Calculated properties

compound, space group, case, method, remark, result, measured
orthorhombic La₃InO₆, "Cmc2₁, no. 36", -, TASK, -, calculated TASK lowest direct band gap minus fundamental band gap 0.10 eV, -
CaPt3Al2, P6/mmm, -, r²SCAN, -, magnetic moment 0.00 μ_B/atom, -
tetragonal scheelite bismuth vanadium tetraoxide, -, -, r²SCAN, -, mass per unit volume 7.06 g/cm³; energy above the lowest-energy combination of other phases -62 meV/atom; cohesive energy 5.17 eV/atom, "BiVO4 (pucherite, Pbcn): density 6.57 g/cm³"
monoclinic Ag₂MgGeO₄, "C2/m, no. 12", -, r²SCAN, -, bulk modulus B 141 GPa, -
trigonal plumbous bromide, "P3̄m1, no. 164", -, HSE06+D3, -, calculated direct band gap 3.30 eV; calculated electronic band gap Eg with SOC included 2.58 eV; mass per unit volume 5.95 g/cm³; energy above the lowest-energy combination of other phases 47 meV/atom, "PbBr2 (Pnma): band gap 4.1 eV (8 K, two-photon excitation spectroscopy), band gap 4.23 eV (from exciton spectrum), density 6.66 g/cm³"
monoclinic NiFe₂Si₂O₈, "P2₁/c, no. 14", -, r2SCAN+U, -, mass per unit volume 4.21 g/cm³; energy above the lowest-energy combination of other phases 60 meV/atom, -
monoclinic Ti₁₅IrO₃₂, "C2, no. 5", -, r2SCAN+U, the magnetic order is undecided, magnetic moment 0.02 μ_B/atom, -
chalcopyrite magnesium silicon arsenide, "I4̄2d, no. 122", -, HSE06, -, calculated direct band gap 1.81 eV; calculated electronic band gap Eg with SOC included 1.76 eV, band gap 1.83 eV
monoclinic Mg₅Cd₂₄GeSe₃₀, "C2, no. 5", -, HSEsol, -, calculated electronic band gap Eg with SOC included 1.03 eV; mass per unit volume 5.27 g/cm³; energy above the lowest-energy combination of other phases 23 meV/atom, -
triclinic Ba₈Sr₇Hg(O₂)₁₆, "P1, no. 1", -, r²SCAN, -, formation energy from the elements -1.94 eV/atom, -
monoclinic Sc₇ZrV₇O₂₉(CO₃), "Cm, no. 8", -, HSE06, -, energy above the lowest-energy combination of other phases 25 meV/atom, -
cubic Ba₆La₆RhPd₂₄Zn₈, "Pm3̄m, no. 221", H at an interstitial site, r²SCAN, -, Eb of one added H atom 1.12 eV; partial atomic volume of a single added H atom -6.4 Å³; change in total magnetic moment of the cell on adding one H atom 0.00 μB, -
monoclinic BAs₃O₆, "P2₁, no. 4", -, HSE06, -, formation energy from the elements -1.51 eV/atom, -
Ag2MgSn2Cl8, C2, -, derived from a search for surface states (r2SCAN+rVV10), may differ on a face or cut of like energy, surface band gap as a percentage of the bulk gap at the semi-local level 97 %, -
WC-type zirconium monosulfide, -, -, r2SCAN+rVV10, -, mass per unit volume 5.76 g/cm³; cohesive energy 6.43 eV/atom; D(EF) 0.07 per eV per atom, -
monoclinic RbLi₂Sc₃O₆, "P2/m, no. 10", -, r2SCAN+rVV10, -, magnetic moment 0.00 μ_B/atom, -
MgRh2Pb2, P-3m1, -, r²SCAN, -, G 35 GPa; Young's modulus 93 GPa, -
tetragonal Ti₂Fe₄SnSi, "P4/mmm, no. 123", compare: mixture, RPBE, -, RPBE equilibrium volume 12.92 Å³/atom; formation energy computed using the RPBE functional -0.381 eV/atom; largest magnetic moment on any atom in GGA-RPBE 0.00 μB, -
hexagonal NaMn₂FeO₆, "P6₃/mcm, no. 193", -, r2SCAN+U, the magnetic order is undecided, magnetic moment 0.00 μ_B/atom, -
NiTcSi14N32, P-1, -, HSE06, -, calculated VBM–CBM gap 2.28 eV, -
MoTeO6, P-1, -, r²SCAN, -, G 86 GPa; Young's modulus 191 GPa, -
tetragonal Cs₂MgBr₄, "I4/mmm, no. 139", -, r2SCAN+rVV10, -, formation energy from the elements -1.94 eV/atom, -
Th3Te, P4/nmm, -, r²SCAN, -, volume per atom 32.5 Å³/atom, -
tetragonal CsHg₄(103) surface, "I4/mmm, no. 139", -, r²SCAN, -, r²SCAN adsorption energy E_ads of molecularly adsorbed H₂O -0.43 eV, -